HSE12s run on Ag1 Pd4 Pt4 in I4/mmm, No. 139 finished: mean atomic volume = 15 Å^3/atom
SCAN run on Cd3 Mg1 Se1 Te3 in Pmm2, No. 25 finished: effective mass of electrons = 0.11 m_e
GGA-PBEsol run on Ag2 Au1 In1 in P4/mmm, No. 123, same cell size and shape as Pd₂AuIn (remark: without LO-TO splitting) finished: highest-frequency Γ mode without LO–TO splitting = 199 cm-1
AM05 run on Fe1 O6 Sr2 W1 in Fm3̄m, No. 225 finished: DOS near EF (about ±0.2 eV) = 0.201 states/eV per atom, DOS spin polarization near EF = -100 %, largest on-site spin moment = 3.657 μ_B; vs observed: Fe1 O6 Sr2 W1 (P21/c): ordered moment = 3.86 μB (for Fe, 10 K, neutron powder diffraction)
TASK run on MgHg2Cl6 in C2/m finished: effective mass of electrons = 0.69 m_e
PET-MAD-S 1.6 (machine-learned potential) run on Al6 As5 P1 in P4̄m2, No. 115 finished: elastic stiffness c44 = 53.61 GPa, polycrystalline Poisson's ratio ν (Hill average) = 0.253, Vickers hardness predicted by an empirical model = 6.206 GPa, longitudinal wave speed cL in a polycrystal = 5.973 km s⁻¹, polycrystalline transverse sound velocity = 3.432 km s⁻¹, θD from the mean sound velocity = 402.0 K
HSE06 hybrid DFT run on HfZr3W4N4 in I4mm finished: mean atomic volume = 13 Å^3/atom
r2SCAN meta-GGA run on Hf1 N1 W2 in Cmmm, No. 65 finished: DOS near EF (about ±0.2 eV) = 0.657 states/eV per atom, mean carrier speed at the Fermi energy = 3.633 10⁵ m/s, unscreened plasma energy averaged over polarisation directions = 4.807 eV, (ρλ)_avg over directions = 10.47 10⁻¹⁶ Ω m²